We ran r²SCAN on CuMoZn2 (P4/mmm) (remark: doubtful: the k-mesh, or the interpolation on it, may be too coarse) and found that its ρ_ab (phonon-limited, 300 K) is 7.902 μΩ-cm, its c-axis resistivity due to electron-phonon scattering at room temperature is 10.87 μΩ-cm, its e-ph coupling constant is 0.331 and its 300 K electron mean free path is 13.32 nm.
When AgAuPdZr (Pmmm) is calculated with GGA-PBEsol (remark: without LO-TO splitting), the highest optical phonon frequency at Γ is 175 cm-1.
We ran r²SCAN on IrNi (P4/mmm) and found that its computed energy gap is 0.0 eV.
We ran r²SCAN on Ba2LaNbO6 (R-3) (+0.8% (0001) biaxial strain) and found that its atomic volume is 16 A^3/atom. In experiments on unstrained Ba2LaNbO6 (C2/m), the volume is 16.10 Å³/atom (diffraction).
When ordered Cd0.2Hg0.4Zn0.4Se (I-4m2) is calculated with LDA (remark: doubtful: it includes the strain energy of another functional's geometry), the ΔH_f is -0.4 eV per atom.
We ran GGA-PBEsol on NbSbV2 (Ama2) (at the lattice parameters of Ti2NbSb) and found that its electronic DOS in a window of about ±0.2 eV centered on the Fermi energy is 0.749 states/eV per atom.
We ran MS2 on W (Im-3m) (+1.5% strain applied along the [110] axis) and found that its electronic DOS in a window of about ±0.2 eV centered on the Fermi energy is 0.451 states/eV per atom, its mean Fermi velocity ⟨v_F⟩ is 8.124 10⁵ m/s, its directionally averaged bare plasma frequency is 7.538 eV and its direction-averaged ρλ is 8.437 10⁻¹⁶ Ω m². Experiment gives W (Im-3m) a product of resistivity and mean free path of 10.1 10⁻¹⁶ Ω m² (film, by Fuchs' model, Fuchs-Sondheimer fit of resistivity against thickness). Experiment gives unstrained W (Im-3m) a plasma energy of 7 eV (infrared surface-wave interferometry).
When Ag3Al4Ti (P4/mmm) is calculated with HSE, the computed energy gap is 0.0 eV.